Computed values

T′-La2PdO4 (I4/mmm) (at 6 GPa) was studied in DFT-r2SCAN, where its volume equals 14.2 Å³/atom. In the lab, La2PdO4 (I4/mmm) at ambient pressure shows a volume of 14.82 Å³/atom (diffraction).
Within PET-MAD-S 1.6 (machine-learned potential), trigonal Hg4S2SeTe (P3m1) is found to have a volume of 29.3 Å³/atom.
Within DFT-PBE, layered perovskite K2La2Ti3O10 (-0.8% equibiaxial strain in (110)) is found to have a volume of 13.3 Å³/atom.
Within DFT-r2SCAN, trigonal KInBr2 (P-3m1) is found to have a volume of 36.5 Å³/atom.
Within DFT-PBE, orthorhombic Cd3ZnTe2Se2 (Cmm2) ((010)-plane biaxial strain: +1%, cell clamped out of plane) is found to have a nearest-neighbor distance averaged over all atoms of 2.655 Å, a shortest Se nearest-neighbour distance of 2.552 Å and a longest Se bond length in the first coordination shell of 2.748 Å.
Within DFT-PBEsol, tetragonal NaTi2CP (P4mm) is found to have a lattice parameter a of 4.011 Å, a lattice parameter c of 5.816 Å, a ρ of 2.870 g/cc and a nearest-neighbor distance averaged over all atoms of 2.232 Å.
Within LAK, orthorhombic sodium selenate (Fddd) (uniaxial [001] strain of +0.8%) is found to have a theoretical band gap Eg of 3.98 eV.
Within PET-OMat-S+D3(BJ) (machine-learned potential), rocksalt yttrium nitride (Fm-3m) (+1.6% strain along the [110] axis, no transverse cell relaxation) is found to have an E(ε) − E(0) of 3.576 meV/atom and a uniaxial stress (tension positive) of 4.941 GPa.
Within DFT-PBE, cubic SrTiO3 (Pm-3m) is found to have a volume of 12.2 Å³/atom. When it is measured, the volume is 11.91 Å³/atom (diffraction).
ScNbO4 (Cmmm) (+3.6% shear strain between [100] and [001]) was studied in PET-OMat-S (machine-learned potential), where its E(ε) − E(0) equals 5.847 meV/atom and its tangential stress equals 4.191 GPa.
Within DFT-r2SCAN, tetragonal Ti2NbN3 (I4/mmm) is found to have a mean density of states in a window of roughly ±0.2 eV centred on EF of 0.426 states/eV per atom.
trigonal VMoN2 (P3m1) was studied in SevenNet-l3i5 (machine-learned potential), where its bulk modulus K equals 305 GPa.
Within DFT-PBE, rhombohedral CsK3Cl4 (R-3m) (-2.4% strain along the [11-20] axis, no transverse cell relaxation) is found to have an electron effective mass of 0.45 m_e.
Fe3Co4Ni2Ge3 (P-3m1) was studied in DFT-PBE, where its enthalpy of formation equals -0.14 eV atom⁻¹.
Within DFT-PBEsol, cubic nickel indium sulfide (Fd-3m) is found to have a lattice parameter a of 10.37 Å, a ρ of 4.963 g/cc, a nearest-neighbor distance averaged over all atoms of 2.325 Å, a shortest S nearest-neighbour distance of 2.210 Å and a longest S bond length in the first coordination shell of 2.210 Å. In the lab, it shows a = 10.518 Å (spinel) and a density of 4.794 g/cm³ (spinel, X-ray density).
Pb3SnSe4 (P4/mmm) was studied in DFT-PBEsol, where its enthalpy of formation equals -0.51 eV atom⁻¹.
SnGeTe2 (Pmn21) was studied in rVV10, where its longest Te bond length in the first coordination shell equals 3.043 Å.
Within DFT-PBEsol, orthorhombic SnGe2SiO8 (Cmm2) is found to have a direction-averaged hole mass mh (harmonic mean) of 1.404 m_e.
Within PW91, rhombohedral NaMoO3 (R-3c) (+1% equibiaxial strain in (0001)) is found to have a mean density of states in a window of roughly ±0.2 eV centred on EF of 0.217 states/eV per atom.
monoclinic Hf3VS8 (P2/m) (uniaxial [010] strain of +1%) was studied in PBE+D3(BJ), where its longest V bond length in the first coordination shell equals 2.425 Å and its average transverse strain equals -0.195 %.
tetragonal HfZrSi2O8 (I-4m2) was studied in DFT-PBE, where its electron effective mass equals 1.89 m_e.
hexagonal BaScSiH (P-6m2) was studied in MS2 (remark: doubtful: it includes the strain energy of another functional's geometry), where its enthalpy of formation equals -0.48 eV atom⁻¹.
trigonal ZrSnS2Se2 (P3m1) was studied in PBE+D3(BJ), where its ρ equals 5.012 g/cc, its nearest-neighbor distance averaged over all atoms equals 2.619 Å, its lattice parameter a equals 3.720 Å, its lattice parameter c equals 11.95 Å and its ⟨d⟩ from the Zr site to its 6 NNs equals 2.628 Å.
Within DFT-PBE, orthorhombic Ta2AsP (Imm2) (+4.5% strain along the [010] axis, no transverse cell relaxation) (remark: doubtful: the average over energy may be far from the value at the Fermi level itself, and can even change the other way) is found to have a mean density of states in a window of roughly ±0.2 eV centred on EF of 0.148 states/eV per atom.